Pr5Co19B6 (P6/mmm): calculated and measured properties

Volume: calculated: r²SCAN 12.59 Å³/atom; GGA-PBE 12.61 Å³/atom | measured: 12.56 Å³/atom (diffraction)
Lattice constant c: calculated: GGA-PBE 16.54 Å | measured: 16.57 Å (298 K)
Lattice constant a: calculated: GGA-PBE 5.139 Å | measured: 5.126 Å (298 K); 5.139 Å (298 K)